crystal, symmetry, case, theory, result, experiment
beta-silicon nitride, No. 176, -1% (0001) biaxial strain, DFT (PBEsol), a-axis lattice constant 7.551 Å; length of lattice vector c 2.924 Å; density 3.227 g cm⁻³; nearest-neighbor distance averaged over all atoms 1.725 Å; shortest Si–neighbor distance in the first coordination shell 1.721 Å; maximum distance from Si to its first-shell neighbors 1.736 Å, "unstrained Si3N4 (β, P63/m): a = 7.604, c = 2.908 Å, density 3.2 g/cm³ (whisker)"
Fe3CoPtNi, P3m1, -, DFT-LDA, a-axis lattice constant 3.973 Å; length of lattice vector c 4.960 Å; density 11.76 g cm⁻³; nearest-neighbor distance averaged over all atoms 2.369 Å, -
ordered Mg0.5Cd0.5S, No. 160, -, DFT (PBE), a-axis lattice constant 4.112 Å; length of lattice vector c 20.10 Å; density 3.399 g cm⁻³; nearest-neighbor distance averaged over all atoms 2.490 Å, -
ordered Ba0.5Ca0.5WO4, No. 82, at 15 gigapascals, r2SCAN meta-GGA, a-axis lattice constant 5.261 Å; length of lattice vector c 11.14 Å; density 7.247 g cm⁻³; nearest-neighbor distance averaged over all atoms 1.888 Å, -
RuIr2NbO8, No. 35, +0.5% (001) biaxial strain, DFT (PBEsol), a-axis lattice constant 6.475 Å; lattice parameter b 6.595 Å; length of lattice vector c 6.135 Å; density 8.955 g cm⁻³; nearest-neighbor distance averaged over all atoms 1.972 Å; shortest Ir–neighbor distance in the first coordination shell 1.972 Å, -
CsGaS2-mC16, C2/c, -2.4% biaxial strain in the (001) plane, DFT (PBE), a-axis lattice constant 7.546 Å; lattice parameter b 12.09 Å; length of lattice vector c 6.031 Å; density 3.462 g cm⁻³; nearest-neighbor distance averaged over all atoms 2.654 Å; shortest Ga–neighbor distance in the first coordination shell 2.324 Å, "CsGaS2 (monoclinic TlGaSe2 type, layered, C2/c): a = 10.572, b = 10.571, c = 16.085 Å (single crystal, 293 K, single-crystal XRD, on the paper's own axes)"
GeSi3C3Sn, No. 156, at 6 gigapascals, DFT (PBEsol), a-axis lattice constant 3.043 Å; length of lattice vector c 13.11 Å; density 4.921 g cm⁻³; nearest-neighbor distance averaged over all atoms 1.979 Å, -
titanium orthosilicate (TiSiO4), No. 65, +1% (010) biaxial strain, DFT (PBE), a-axis lattice constant 6.357 Å; lattice parameter b 6.349 Å; length of lattice vector c 2.830 Å; density 4.069 g cm⁻³; nearest-neighbor distance averaged over all atoms 1.854 Å; shortest Ti–neighbor distance in the first coordination shell 1.940 Å, -
Sr3CoRuO6, C2/c, -, PBE+U, a-axis lattice constant 9.419 Å; lattice parameter b 9.751 Å; length of lattice vector c 6.651 Å; β (conventional cell) 94.00 degrees, -
HfZrSnS6, No. 156, at 4 gigapascals, DFT (PBE), a-axis lattice constant 4.420 Å; length of lattice vector c 11.03 Å; density 5.170 g cm⁻³; nearest-neighbor distance averaged over all atoms 2.608 Å; shortest Sn–neighbor distance in the first coordination shell 2.816 Å; maximum distance from Sn to its first-shell neighbors 2.829 Å, -
CuZnH3, Pm-3m, at 6 GPa, DFT (PBE), a-axis lattice constant 3.440 Å; density 5.381 g cm⁻³; nearest-neighbor distance averaged over all atoms 1.863 Å; shortest Zn–neighbor distance in the first coordination shell 1.720 Å; maximum distance from Zn to its first-shell neighbors 1.720 Å; relative volume change -7.041 %, -
PbSnI6, No. 146, -, r²SCAN+D3(BJ), a-axis lattice constant 7.630 Å; length of lattice vector c 20.14 Å; density 5.335 g cm⁻³; nearest-neighbor distance averaged over all atoms 2.930 Å; shortest I–neighbor distance in the first coordination shell 2.886 Å; maximum distance from I to its first-shell neighbors 3.246 Å, -
ordered Ge1.5Si1.5N4, No. 5, +0.8% uniaxial strain parallel to [001], DFT (PBEsol), a-axis lattice constant 9.390 Å; lattice parameter b 6.622 Å; length of lattice vector c 6.629 Å; density 4.701 g cm⁻³; nearest-neighbor distance averaged over all atoms 1.765 Å; shortest Ge–neighbor distance in the first coordination shell 1.835 Å, -
La2Cl3I3, Amm2, -, PBE+D3(BJ), a-axis lattice constant 9.450 Å; lattice parameter b 4.311 Å; length of lattice vector c 12.34 Å; density 5.052 g cm⁻³; nearest-neighbor distance averaged over all atoms 3.025 Å; shortest I–neighbor distance in the first coordination shell 3.262 Å, -
Ni3AgCu2Bi2, No. 25, -0.8% uniaxial strain parallel to [010], DFT (PBE), a-axis lattice constant 4.244 Å; lattice parameter b 5.909 Å; length of lattice vector c 5.190 Å; density 10.58 g cm⁻³; nearest-neighbor distance averaged over all atoms 2.628 Å; shortest Cu–neighbor distance in the first coordination shell 2.523 Å, -
Ba2CuO2Te, No. 123, -0.5% uniaxial strain parallel to [001], DFT (PBE), a-axis lattice constant 4.152 Å; length of lattice vector c 7.951 Å; density 6.031 g cm⁻³; nearest-neighbor distance averaged over all atoms 2.563 Å; shortest Ba–neighbor distance in the first coordination shell 2.751 Å; maximum distance from Ba to its first-shell neighbors 2.751 Å, -
KCrF3, C2/m, -, DFT (PBE), a-axis lattice constant 8.016 Å; lattice parameter b 8.751 Å; length of lattice vector c 5.900 Å; density 3.239 g cm⁻³; nearest-neighbor distance averaged over all atoms 2.161 Å; β (conventional cell) 132.8 degrees, "a = 5.807, b = 5.814, c = 8.587 Å (monoclinic perovskite (I112/m), 10 K, I112/m setting, neutron powder diffraction, on the paper's own axes)"
WVC2, Pmm2, -, r2SCAN meta-GGA, a-axis lattice constant 2.766 Å; lattice parameter b 2.875 Å; length of lattice vector c 4.972 Å; density 10.87 g cm⁻³; nearest-neighbor distance averaged over all atoms 2.151 Å; shortest W–neighbor distance in the first coordination shell 2.167 Å, -
HfSnSi2O8, No. 119, -1.2% (001) biaxial strain, DFT (PBE), a-axis lattice constant 6.529 Å; length of lattice vector c 6.103 Å; density 6.145 g cm⁻³; nearest-neighbor distance averaged over all atoms 1.716 Å; shortest Si–neighbor distance in the first coordination shell 1.637 Å; maximum distance from Si to its first-shell neighbors 1.643 Å, -
La3Si2, P4/mbm, at 1 GPa, DFT-LDA, a-axis lattice constant 7.735 Å; length of lattice vector c 4.307 Å; density 6.095 g cm⁻³; nearest-neighbor distance averaged over all atoms 2.839 Å; shortest La–neighbor distance in the first coordination shell 3.135 Å; maximum distance from La to its first-shell neighbors 3.176 Å, "La3Si2 (P4/mbm) at ambient pressure: a = 7.87, c = 4.5 Å, density 5.633 g/cm³ (X-ray)"
L10 NiFe, -, -1% (001) biaxial strain, DFT (PBEsol), a-axis lattice constant 2.448 Å; length of lattice vector c 3.560 Å; density 8.914 g cm⁻³; nearest-neighbor distance averaged over all atoms 2.448 Å; shortest Fe–neighbor distance in the first coordination shell 2.448 Å; maximum distance from Fe to its first-shell neighbors 2.483 Å, "unstrained NiFe (tetrataenite, P4/mmm): a = 2.533, c = 3.582 Å (X-ray diffraction), density 8.275 g/cm³ (calculated from cell)"
TaWMo2Se8, No. 25, +1% (010) biaxial strain, PBE+D3(BJ), a-axis lattice constant 3.351 Å; lattice parameter b 12.58 Å; length of lattice vector c 5.811 Å; density 8.056 g cm⁻³; nearest-neighbor distance averaged over all atoms 2.547 Å; shortest W–neighbor distance in the first coordination shell 2.542 Å, -
ordered Mg0.875Zn0.125O, No. 65, -1.5% uniaxial strain parallel to [100], DFT-LDA, a-axis lattice constant 5.810 Å; lattice parameter b 11.82 Å; length of lattice vector c 4.187 Å; density 4.200 g cm⁻³; nearest-neighbor distance averaged over all atoms 2.066 Å; shortest O–neighbor distance in the first coordination shell 2.059 Å, -
L12 MnPt3, No. 221, at 6 gigapascals, DFT (PBE), a-axis lattice constant 3.894 Å; density 18.01 g cm⁻³; nearest-neighbor distance averaged over all atoms 2.753 Å; shortest Mn–neighbor distance in the first coordination shell 2.753 Å; maximum distance from Mn to its first-shell neighbors 2.753 Å; relative volume change -2.586 %, "MnPt3 (cP4, Pm-3m) at ambient pressure: a = 3.9 Å"
Mn6PbCSn3, P63/mmc, -, DFT (PBE), a-axis lattice constant 5.418 Å; length of lattice vector c 13.92 Å, -
ordered Sn0.25Ge0.75S0.25Se0.75, No. 6, -, rev-vdW-DF2, a-axis lattice constant 4.426 Å; lattice parameter b 3.904 Å; length of lattice vector c 11.05 Å; density 5.268 g cm⁻³; nearest-neighbor distance averaged over all atoms 2.561 Å; β (conventional cell) 90.04 degrees, -
sodium tetrahydroxyborate (NaH4BO4), No. 14, at 0.5 gigapascals, PBE+D3(BJ), a-axis lattice constant 6.113 Å; lattice parameter b 10.18 Å; length of lattice vector c 5.881 Å; density 2.006 g cm⁻³; nearest-neighbor distance averaged over all atoms 1.168 Å; shortest Na–neighbor distance in the first coordination shell 2.282 Å, "NaH4BO4 (P21/c): a = 6.143 Å (X-ray diffraction, on the paper's own axes); NaH4BO4 (triclinic, P-1) at ambient pressure: density 1.91 g/cm³ (specific gravity)"
D03 TaW3, -, -, DFT (PBEsol), a-axis lattice constant 6.360 Å; density 18.91 g cm⁻³; nearest-neighbor distance averaged over all atoms 2.754 Å, -
Pb2BiTaO6, No. 25, -, rVV10, a-axis lattice constant 3.975 Å; lattice parameter b 8.013 Å; length of lattice vector c 5.438 Å; density 8.630 g cm⁻³; nearest-neighbor distance averaged over all atoms 2.108 Å, -
GaAlNP, Pmm2, -1% biaxial strain in the (001) plane, DFT (PBE), a-axis lattice constant 3.475 Å; lattice parameter b 3.537 Å; length of lattice vector c 5.000 Å; density 3.828 g cm⁻³; nearest-neighbor distance averaged over all atoms 2.076 Å; shortest P–neighbor distance in the first coordination shell 2.286 Å, -
InAlN2, P3m1, -0.75% biaxial strain in the (0001) plane, DFT-LDA, a-axis lattice constant 3.259 Å; length of lattice vector c 5.436 Å; density 5.641 g cm⁻³; nearest-neighbor distance averaged over all atoms 1.935 Å; shortest N–neighbor distance in the first coordination shell 1.853 Å; maximum distance from N to its first-shell neighbors 2.155 Å, -
HfPtSi2, No. 26, -, r2SCAN meta-GGA, a-axis lattice constant 3.272 Å; lattice parameter b 6.690 Å; length of lattice vector c 6.037 Å; density 10.80 g cm⁻³; nearest-neighbor distance averaged over all atoms 2.545 Å; shortest Pt–neighbor distance in the first coordination shell 2.479 Å, -